Computed values

trigonal Zr4S5SeTe2 [P3m1], external pressure of 2 GPa / r²SCAN+D3(BJ) / lattice parameter a: 3.632 Å / c: 24.84 Å / D_calc: 5.029 g/cm^3 / average nearest-neighbor distance ⟨dNN⟩: 2.631 Å / average Zr-site bond length (6 nearest neighbors): 2.669 Å
monoclinic ordered GeS0.25Se0.75 [Pm] / r²SCAN+rVV10 / V/N: 23.1 Å³/atom
rhombohedral Hf3Nb2N5 [R-3m], external pressure of 12 GPa / GGA-PBEsol / average DOS within approximately ±0.2 eV of the Fermi level: 0.331 states/eV per atom
orthorhombic ordered GeS0.5Se0.5 [Pmn21] / TASK / orientationally averaged effective hole mass (harmonic average): 0.297 m_0
hcp Cu [P63/mmc], +3% biaxial strain in the (11-20) plane / GGA-PBE / V/N: 12.5 Å³/atom [experimental value: unstrained Cu (Fm-3m): volume = 11.79 Å³/atom (293 K, diffraction)]
trigonal Ta3Nb3CN2 [P3m1], under biaxial strain of -0.75% in the (0001) plane / GGA-PBEsol / average DOS within approximately ±0.2 eV of the Fermi level: 0.376 states/eV per atom / strain-induced change in total energy: 2.377 meV/atom / average in-plane normal stress (+ tensile, − compressive): -3.513 GPa
tetragonal Mn4FeNi5 [P4/mmm] / PET-OMat-S (machine-learned potential) / bulk modulus B0: 150 GPa
rhombohedral Cd4Zn3SeTe6 [R3m] / PET-MAD-S 1.6 (machine-learned potential) / E_form: -0.59 eV atom⁻¹